PBE run on Sn2Sr3O7 [I4/mmm, No. 139] finished: volume = 14.7 Å³ per atom [expt.: Sn2Sr3O7 (Cmcm): volume 14.12 Å³/atom (diffraction)]
SevenNet-l3i5 (machine-learned potential) run on Na3SbO3 [I-43m, No. 217] finished: volume = 15.9 Å³ per atom
r2SCAN run on TiNb2HfO8 [Pm, No. 6], at p = 8 GPa finished: volume = 11.3 Å³ per atom
PET-MAD-S 1.6 (machine-learned potential) run on Sn2Ge2SeTe3 [Cm], -2% uniaxial strain along [001] finished: volume = 29.2 Å³ per atom
PBE+D3 run on Zn4SSe3 [Pm, No. 6] finished: volume = 22.0 Å³ per atom
MACE-MPA-0 (machine-learned potential) run on AsVTe4 [Cmmm, No. 65], at p = 0.5 GPa finished: volume = 29.0 Å³ per atom
LDA run on Ge3Si2C [Imm2, No. 44], uniaxially strained by +1.5% along [001] finished: volume = 17.2 Å³ per atom
PBE run on SnHfO4 [R-3m, No. 166] finished: volume = 11.3 Å³ per atom
PBE run on Nb2TiHf2N5 [Immm, No. 71], biaxially strained by +1.5% in the (010) plane finished: volume = 11.1 Å³ per atom
PBEsol run on cubic Ca3PCl3 finished: volume = 25.4 Å³ per atom [expt.: volume 26.22 Å³/atom (diffraction)]
r2SCAN run on Al6N5P [Cm, No. 8] finished: volume = 11.8 Å³ per atom
PBEsol run on Pt3Ta [Pmmn, No. 59], biaxially strained by -1% in the (001) plane finished: volume = 15.2 Å³ per atom [expt.: unstrained Pt3Ta (Pmmn): volume 15.39 Å³/atom (diffraction)]
vdW-DF-C09 run on SnPbSb2 [R3m, No. 160], at p = 2 GPa finished: volume = 36.9 Å³ per atom
PET-MAD-S 1.6 (machine-learned potential) run on AlIrRuTi [P4mm, No. 99], uniaxially strained by +3% along [001] finished: volume = 14.3 Å³ per atom
LDA run on Sn2SeTe3 [P3m1, No. 156] finished: volume = 28.9 Å³ per atom
PET-OMat-S (machine-learned potential) run on Co2Zr [Fd-3m, No. 227] finished: volume = 13.7 Å³ per atom [expt.: volume 13.89 Å³/atom (diffraction)]
PBEsol run on Li2ZrMoO6 [R3] finished: volume = 10.6 Å³ per atom
PBE+D3(BJ) run on SnZnO2 [P21/m, No. 11], at p = 9 GPa finished: volume = 13.3 Å³ per atom
PBE run on TaW2N3 [P-6m2], +2% biaxial strain in the (0001) plane finished: volume = 10.8 Å³ per atom
PBEsol run on Cr4InAgSe8 [F-43m, No. 216], biaxially strained by -0.75% in the (111) plane finished: volume = 21.3 Å³ per atom
PET-OMat-S (machine-learned potential) run on MoWO6 [P4/nmm, No. 129] finished: volume = 14.3 Å³ per atom
PBE+D3(BJ) run on MoWSSe3 [Pmn21, No. 31], biaxially strained by -0.5% in the (010) plane finished: volume = 19.0 Å³ per atom
PBE run on Ba4Cd3Mn2As6 [Cmcm] finished: volume = 27.8 Å³ per atom
r2SCAN+D3(BJ) run on Ga4P3As [P-4m2], -1.6% biaxial strain in the (001) plane finished: volume = 20.5 Å³ per atom
optB88-vdW run on HfGeSi [Fdd2, No. 43] finished: volume = 17.4 Å³ per atom
rev-vdW-DF2 run on Pd2Se3S [P21, No. 4], biaxially strained by -1% in the (001) plane finished: volume = 21.0 Å³ per atom
PET-OMAD-S (machine-learned potential) run on AlB2-type YSi2, biaxially strained by +1% in the (0001) plane finished: volume = 18.8 Å³ per atom [expt.: unstrained YSi2 (P6/mmm): volume 17.71 Å³/atom (diffraction)]
MACE-MPA-0+D3(BJ) (machine-learned potential) run on Hf3SnO8 [P3m1, No. 156], biaxially strained by -1% in the (10-10) plane finished: volume = 29.3 Å³ per atom
PBEsol run on AgPO3 [Fd-3m, No. 227] finished: volume = 9.7 Å³ per atom [expt.: AgPO3 (P21/c): volume 13.11 Å³/atom (diffraction)]
SevenNet-0 (machine-learned potential) run on SnSi3O8 [R3m, No. 160] finished: volume = 19.8 Å³ per atom
GFN1-xTB (tight binding) run on ZrW3S4Se4 [P-6m2, No. 187], biaxially strained by +2.4% in the (0001) plane (remark: doubtful: it relaxed to a cell whose proportions differ from the given one's by over 8%) finished: volume = 19.8 Å³ per atom
PW91 run on RbCs5Br6 [P2/m, No. 10], uniaxially strained by -0.8% along [100] finished: volume = 40.1 Å³ per atom